- TaLaP2Cl2 in R-3m, no. 166, at 6 GPa: r2SCAN meta-GGA (remark: doubtful: so small a gap may close between the k-points) calculated band gap 0.04 eV
- α-BeCl2, +3% uniaxial strain along [001]: PBE0@PBE calculated band gap 8.64 eV
- ordered In0.5Ga0.5S0.25Se0.75 in P3m1, no. 156, -2% uniaxial strain along [11-20]: HSE06 hybrid DFT calculated band gap 1.38 eV
- SbB5N6 in Amm2, no. 38: r2SCAN meta-GGA calculated band gap 0.00 eV
- intermetallic HfZrVRe3 in P63mc, no. 186, +3% biaxial strain in the (0001) plane: DFT (PBEsol) calculated band gap 0.00 eV
- strontium ruthenium tin oxide Sr2RuSnO6 in I4/m, no. 87: r2SCAN meta-GGA calculated band gap 0.27 eV
- ordered Si0.5Ge0.5 in P3m1, no. 156, +3.6% uniaxial strain along [11-20]: PBE0 calculated band gap 1.15 eV; vs experiment: Si0.5Ge0.5 (alloy, amorphous): optical gap = 1.45 eV (film, hydrogenated a-Si,Ge:H, about 50 at.% Ge, glow discharge, Tauc plot)
- Mg3ScAg4 in Im-3m: vdW-DF2 calculated band gap 0.00 eV
- calcium cadmium phosphide CaCd2P2 in P-3m1, no. 164, +1.6% uniaxial strain along [11-20], other dimensions held: DFT (PBE) calculated band gap 0.86 eV; vs experiment: unstrained CaCd2P2 (P-3m1): band gap = 1.58 eV (powder, photoluminescence)
- rubidium aluminum oxide RbAlO2 in Fd-3m, no. 227: HSE06@PBE calculated band gap 4.97 eV
- indium aluminum arsenide InAl2As3 in Cm, no. 8, on the lattice of InAl2P3: HSE06@PBE calculated band gap 2.18 eV
- ordered Na0.5Li0.5TaO3 in P4/mmm, no. 123: HSE06@PBE calculated band gap 4.12 eV
- W3ReS8 in P-6m2, at 1.5 GPa: r2SCAN meta-GGA calculated band gap 0.00 eV
- ordered Bi2Se1.5Te1.5 in Pm, no. 6, +1% biaxial strain in the (001) plane: PBE+D3(BJ) (remark: doubtful: the k-points may have missed a band edge, or a crossing of bands) calculated band gap 0.67 eV
- ordered CdSe0.5Te0.5 in P-4m2, no. 115: PBE+D3(BJ) calculated band gap 0.46 eV
- lanthanum lead niobium oxide LaPb2NbO6 in P4/mmm, no. 123: DFT (PBE) calculated band gap 0.00 eV